First-principles data

Q: What does DFT (PBEsol) give for tetragonal AgPtAu6 (space group I4/mmm, tetragonal) ((110)-plane biaxial strain: +2.25%)?
A: The mean in-plane stress (negative in compression) is 3.658 GPa.

Task: estimate the HSE12s result for trigonal Cs2MoF6 (space group P-3m1, trigonal).
Answer: net magnetic moment μ 0.22 μB/atom

Task: estimate the DFT (LDA) result for orthorhombic TiRuCoAl (space group Pmmm, orthorhombic).
Answer: lowest ω_opt(Γ) (< 0 if imaginary) 202.4 1/cm

Q: What does hybrid DFT (HSE06) give for tetragonal Sr2Pt4AgSb3 (space group P-4m2, tetragonal) ([001] axis strained uniaxially by -4.5%)?
A: The density of states N(E) averaged over approximately EF ± 0.2 eV is 0.318 states/eV per atom.

Q: What does r2SCAN+rVV10 give for orthorhombic C10H4F2O2S (space group Pnma, orthorhombic) (P = 6 GPa)?
A: The cell volume per atom is 8.9 Å³/atom.
Measurements on C10H4F2O2S (Pnma) at ambient pressure find a volume of 11.22 Å³/atom (120 K, diffraction).

Q: What does DFT (LDA) give for trigonal Pt2Ni3Pb4 (space group P3m1, trigonal) (P = 6 GPa)?
A: The density of states N(E) averaged over approximately EF ± 0.2 eV is 0.506 states/eV per atom.

Q: What does DFT (LDA) give for hexagonal ZnZrPd2 (space group P63/mmc, hexagonal)?
A: The E_f is -0.72 eV/atom.

Q: What does DFT (PBEsol) give for cubic YFe2 (space group Fd-3m, cubic)?
A: The E_f is -0.08 eV/atom.